Computed values

formula & symmetry & experiment & theory & remark & result \\
\hline
AlH3 & R-3c & a = 4.449, c = 11.804 Å (α) & PBE+D3 & - & lattice parameter a 4.340 Å; unit cell dimension c 11.736 Å \\
B1 columbium carbide & - & a = 4.47 Å (fcc, 298 K) & PBE0 & - & lattice parameter a 4.452 Å \\
CdCl2-type nickelous iodide & - & a = 3.927 Å (CdCl2 type) & RPBE & - & lattice parameter a 4.036 Å; unit cell dimension c 25.526 Å \\
Cu2Sc & I4/mmm & - & hybrid DFT (HSE06) & - & lattice parameter a 3.299 Å; unit cell dimension c 8.406 Å \\
Bi2O2Se (bismuth oxyselenide) & I4/mmm & a = 3.88, c = 12.16 Å (tetragonal layered) & DFT-PBEsol & - & lattice parameter a 3.873 Å; unit cell dimension c 12.150 Å \\
CrO6Sc3 & R-3 & a = 8.82, c = 10.22 Å & r2SCAN+D3 & - & lattice parameter a 8.748 Å; unit cell dimension c 10.179 Å \\
MoF5 (molybdenum(V) fluoride) & C2/m & a = 9.65, b = 14.245, c = 5.31 Å (293 K, powder XRD, on the paper's own axes) & r2SCANh & - & lattice parameter a 9.606 Å; cell length b 14.257 Å; unit cell dimension c 5.177 Å; interaxial angle β 96.08 ° \\
CuHgO6Se2 & P21/c & - & HSE06+D3 & - & lattice parameter a 7.534 Å; cell length b 10.302 Å; unit cell dimension c 7.408 Å; interaxial angle β 94.95 ° \\
tetragonal dimanganese boride & I4/mcm & a = 5.148, c = 4.208 Å (CuAl2 type, X-ray diffraction) & DFT-PBE & - & lattice parameter a 5.067 Å; unit cell dimension c 4.150 Å \\
B3Ba6S12Sb & P21/c & - & r2SCAN-L & - & lattice parameter a 12.939 Å; cell length b 21.150 Å; unit cell dimension c 8.476 Å; interaxial angle β 101.94 ° \\
cubic thallium manganese trichloride & - & a = 5.025 Å (X-ray powder photographs) & optB86b-vdW & - & lattice parameter a 4.963 Å \\
Eu (europium) & Im-3m & - & DFT-PBE & - & lattice parameter a 4.384 Å \\
eta-Ni3Ti & - & a = 5.09, c = 8.29 Å (DO24) & r2SCAN0 & - & lattice parameter a 5.004 Å; unit cell dimension c 8.186 Å \\
tetragonal sodium tetrathiophosphate & P-421c & a = 6.952, c = 7.076 Å (tetragonal, diffraction) & RPBE & - & lattice parameter a 7.174 Å; unit cell dimension c 7.330 Å \\
YB6 & Pm-3m & a = 4.08 Å (CaB6 type) & r2SCANh & - & lattice parameter a 4.085 Å \\
L12 Pd3Y & - & a = 4.074 Å (AuCu3 I type (L1_2)) & DFT-PBEsol & - & lattice parameter a 4.057 Å \\
chalcopyrite silver indium ditelluride & - & a = 6.457, c = 12.652 Å (chalcopyrite, powder X-ray diffraction) & BEEF-vdW & - & lattice parameter a 6.651 Å; unit cell dimension c 13.089 Å \\
Cs2Ge3S8Zn & P21/c & - & r2SCAN0 & it relaxed far from the starting structure & lattice parameter a 7.302 Å; cell length b 17.010 Å; unit cell dimension c 15.686 Å; interaxial angle β 124.36 ° \\
CsO12Se2Ta3 & P-3m1 & a = 5.515, c = 10.571 Å (293 K, diffraction) & hybrid DFT (HSE06) & - & lattice parameter a 5.540 Å; unit cell dimension c 10.873 Å \\
NaI & Fm-3m & a = 6.47 Å (fcc, 298 K) & vdW-DF2 & - & lattice parameter a 6.571 Å \\
δ-caesium lead triiodide & Pnma & a = 10.434, b = 4.79, c = 17.761 Å (293 K, diffraction, on the paper's own axes) & B3LYP & - & lattice parameter a 11.335 Å; cell length b 4.960 Å; unit cell dimension c 18.365 Å \\
orthorhombic perchlorate of potash & - & a = 8.768, b = 5.624, c = 7.204 Å (120 K, diffraction, on the paper's own axes) & revPBE & - & lattice parameter a 9.626 Å; cell length b 5.954 Å; unit cell dimension c 7.737 Å \\
A15 Cr3Ir & - & a = 4.685 Å (diffraction) & HSEsol & - & lattice parameter a 4.788 Å \\
Cs3Sb2I9 & P-3m1 & a = 8.407, c = 10.399 Å (layered polymorph, 300 K, powder XRD) & DFT-PBEsol & - & lattice parameter a 8.343 Å; unit cell dimension c 10.307 Å \\
Ba3Gd2P4S16 & Pbcn & a = 19.127, b = 10.28, c = 12.648 Å (293 K, diffraction, on the paper's own axes) & revPBE+D3 & - & lattice parameter a 18.870 Å; cell length b 10.153 Å; unit cell dimension c 12.499 Å \\
cubic barium zirconium oxide & - & a = 4.193 Å (cubic perovskite) & revPBE+D3 & - & lattice parameter a 4.206 Å \\
chalcopyrite copper aluminum selenide & - & a = 5.617, c = 10.92 Å (chalcopyrite, 298 K) & SCAN & - & lattice parameter a 5.579 Å; unit cell dimension c 11.032 Å \\
CdI2-type hafnium(IV) telluride & - & a = 3.95, c = 6.66 Å (hexagonal) & HSE06+D3 & - & lattice parameter a 3.892 Å; unit cell dimension c 6.440 Å \\
CoF2 & P42/mnm & a = 4.669, c = 3.196 Å (rutile) & r2SCAN+D4 & - & lattice parameter a 4.652 Å; unit cell dimension c 3.182 Å \\
LiNO3 (lithium nitrate) & R-3c & a = 4.692, c = 15.22 Å & vdW-DF3-opt2 & - & lattice parameter a 4.686 Å; unit cell dimension c 14.887 Å \\
LaRhO3 (lanthanum rhodium oxide) & Pnma & a = 3.94 Å (perovskite, only a listed, on the paper's own axes) & SCAN & - & lattice parameter a 5.718 Å; cell length b 7.891 Å; unit cell dimension c 5.522 Å \\
RhSi (rhodium monosilicide) & P21/c & a = 4.589, b = 4.573, c = 5.524 Å (powder, on the paper's own axes) & DFT (r2SCAN) & - & lattice parameter a 4.564 Å; unit cell dimension c 5.591 Å; interaxial angle β 114.80 ° \\